crystal, symmetry, case, method, remark, result, measured
GeAs2S2Te2, Pmm2, lattice fixed to that of GeSb2S2Te2, DFT-LDA, -, density of states within about 0.4 eV of the Fermi level 0.321 states/eV per atom, -
Y6Ru4ZnCd, P4/mmm, uniaxial strain ∥ [001]: -1.5%, optPBE-vdW, -, calculated band gap 0.00 eV, -
AlBN2, P-4m2, biaxially strained by -1.5% in the (110) plane, PET-OMat-S (machine-learned potential), -, volume 8.0 Å³ per atom, -
Tl3NbP2Cl2, Fmm2, -, r2SCAN+rVV10, -, lattice constant a 10.52 Å; lattice constant b 11.50 Å; lattice constant c 7.707 Å; density 5.975 g/cm³; mean distance to the nearest neighbour 2.592 Å, -
CoCuAl3, I4mm, -, r2SCAN meta-GGA, -, density of states within about 0.2 eV of the Fermi level 0.541 states/eV per atom, -
SiO2, Ama2, P = 4 GPa, GGA-PBEsol, -, volume 13.4 Å³ per atom, SiO2 (P3221) at ambient pressure: volume = 12.55 Å³/atom (diffraction)
Sc5RhAu4, P4/mmm, -, r2SCAN meta-GGA, -, volume 18.9 Å³ per atom, -
Ni4AuIn, C2/m, -, RPA@r2SCAN, -, formation energy -0.01 eV per atom, -
SnSe, I4/mmm, -, vdW-DF2, -, calculated band gap 0.50 eV, "SnSe (B29, Pnma): band gap = 0.88 eV"
Zr2SnS6, P-3m1, biaxially strained by -3.6% in the (0001) plane, AK13, -, calculated smallest direct gap 1.888 eV, -
La6FeCoC8, P-1, -, PET-OMat-S (machine-learned potential), without LO-TO splitting, highest zone-center phonon frequency 1410 cm⁻¹, -
AgReO4, I4_1cd, -, r2SCAN meta-GGA, -, volume 16.7 Å³ per atom, "AgReO4 (I41/a): volume = 14.18 Å³/atom (297 K, diffraction)"